Computed values

r²SCAN+D3(BJ) run on tetragonal GaLiO4Zn2 (space group No. 121), neutral Li-site vacancy, 32 atoms per supercell, pure elements as reference finished: E_f = 5.49 eV
DFT-PBEsol run on orthorhombic AuBaLaTe3 (space group No. 63), neutral Au-site vacancy, 36 atoms per supercell, pure elements as reference finished: E_f = 0.91 eV
DFT-PBEsol run on Nb3Mn2Co7 (space group C2/m), Rh substituting for Co (6-fold site), 1 in 21 finished: electronic density of states near the Fermi level (within about 0.4 eV) = 1.242 states/eV per atom, electron spin polarization in an energy window around EF = 2.92 %, total magnetic moment per cell = 7.687 μ_B, maximum local spin moment = 1.384 μ_B
MACE-MPA-0 (machine-learned potential) run on rhombohedral Au6SiSr (space group No. 166), (10-10) surface, slab thickness = 9.7 Å finished: E_surf = 0.46 J/m²
PET-MAD-S 1.6 (machine-learned potential) run on orthorhombic Al3Pd (space group No. 62), Ga-on-Al substitution (9-fold site), site fraction 1/24 finished: substitution energy = 0.18 eV
DFT-PBEsol run on tetragonal MoRh3Zn2 (space group No. 123), (101) surface, slab thickness = 10.9 Å finished: electronic density of states near the Fermi level (within about 0.2 eV) = 0.732 states/eV per atom
MACE-MPA-0 (machine-learned potential) run on Cu4In2SnSb (space group Pm) finished: volume per atom = 18.7 Å³ per atom
PET-MAD-S 1.6+D3(BJ) (machine-learned potential) run on H4Al2Si2O9 (space group P1) finished: volume per atom = 9.5 Å³ per atom [expt.: volume = 9.67 Å³/atom (2 K, diffraction)]
DFT-r2SCAN run on orthorhombic BeS3Zn2 (space group No. 44), (010) surface, slab thickness = 5.5 Å finished: E_surf = 0.65 J/m²
r²SCAN+D3(BJ)-ATM run on La3ScO6 (space group Amm2), F substituting for O (next to 2 Sc), 1 in 18 finished: total magnetic moment per cell = 1 μ_B, maximum local spin moment = 0.091 μ_B
DFT-PBEsol run on orthorhombic Mo3Nb2Ta (space group No. 38), (010) surface, slab thickness = 9.6 Å finished: electronic density of states near the Fermi level (within about 0.2 eV) = 1.093 states/eV per atom
DFT-HSE06 run on CaLaAuZn (space group F-43m), Cu substituting for Au, 1 in 8 finished: substitution energy = 1.37 eV
MACE-MPA-0 (machine-learned potential) run on monoclinic KNaO6Ru2 (space group No. 15) (remark: not the ground state; doubtful: it relaxed to a cell whose proportions differ from the given one's by over 8%; without LO-TO splitting) finished: highest phonon wavenumber at q = 0 (without LO–TO splitting) = 798 1/cm
DFT-PBEsol run on monoclinic Al3Ga2Mg2 (space group No. 12), (100) surface, slab thickness = 9.5 Å finished: theoretical E_gap = 0.00 eV
PET-OMat-S (machine-learned potential) run on tetragonal MgScZr (space group No. 129), (100) surface, slab thickness = 8.0 Å finished: E_surf = 1.20 J/m²
HSE12 run on YTiGe (space group I4/mmm), (100) surface, 4.0 Å film (remark: doubtful) finished: theoretical E_gap = 0.41 eV
DFT-r2SCAN run on TiWSi (space group Pnma), neutral Ti vacancy, 24-atom cell finished: electronic density of states near the Fermi level (within about 0.4 eV) = 0.377 states/eV per atom
r²SCAN+D3(BJ)-ATM run on tetragonal Nb2ScSi2 (space group No. 127), (100) surface, slab thickness = 6.9 Å finished: E_surf = 2.89 J/m²
DFT (LDA) run on monoclinic zinc molybdenum oxide, (110) surface, slab thickness = 3.6 Å (remark: doubtful: it includes the strain energy of another functional's geometry) finished: E_surf = 0.92 J/m²
DFT-r2SCAN run on rhombohedral FeNiPdPt (space group No. 160) finished: volume per atom = 13.5 Å³ per atom
DFT-HSE06 run on trigonal BaO8S2Sr (space group No. 164), La-on-Sr substitution, dopant: La, 25% finished: theoretical largest energy gap near the Fermi level = 5.532 eV, theoretical energy gap between occupied and unoccupied states = 0.740 eV, total magnetic moment per cell = 1 μ_B, maximum local spin moment = 0.300 μ_B
SG4 run on BaMgCu (space group P4/nmm) (remark: doubtful: it includes the strain energy of another functional's geometry) finished: formation energy from the elements = 0.02 eV atom⁻¹
DFT-HSE06 run on monoclinic BaSn2Zn (space group No. 15), Ag-on-Zn substitution, site fraction 1/8 finished: substitution energy = -0.01 eV
DFT-r2SCAN run on Au5Ag6Sn (space group Immm), (001) surface, 12.3 Å film finished: work function = 4.45 eV
DFT-HSE06 run on tetragonal In5Rh (space group No. 140), Sn-on-In substitution (10-fold site), site fraction 1/20 (remark: doubtful: it includes the strain energy of another functional's geometry) finished: substitution energy = 0.19 eV
DFT-r2SCAN run on monoclinic CrRu5 (space group No. 8) finished: volume per atom = 13.2 Å³ per atom
vdW-DF-C09 run on tetragonal FePtRh2 (space group No. 119), (100) surface, slab thickness = 5.7 Å (remark: doubtful: it includes the strain energy of another functional's geometry) finished: E_surf = 2.97 J/m²
DFT-PBEsol run on tetragonal Pd2Sc2Sn (space group No. 127) (remark: without LO-TO splitting) finished: highest phonon wavenumber at q = 0 (without LO–TO splitting) = 246 1/cm
DFT (LDA) run on Te (space group Pm-3m), (311) surface, 9.5 Å film finished: theoretical E_gap = 0.00 eV [expt.: bulk Te (hexagonal, P3121): band gap = 0.33 eV]
DFT-r2SCAN run on Ir2NiGa (space group Fm-3m), Fe substituting for Ir, 1 in 16 finished: electronic density of states near the Fermi level (within about 0.4 eV) = 0.548 states/eV per atom, electron spin polarization in an energy window around EF = -45.83 %, total magnetic moment per cell = 17.1 μ_B, maximum local spin moment = 3.041 μ_B
DFT-PBEsol run on Ir2Si2Sr, (100)-oriented film, film thickness ~8 Å, plane indexed on the ordered lattice finished: theoretical E_gap = 0.00 eV
DFT-r2SCAN run on hexagonal PtSrZn (space group No. 189), (10-10) surface, slab thickness = 6.3 Å finished: electronic density of states near the Fermi level (within about 0.2 eV) = 0.314 states/eV per atom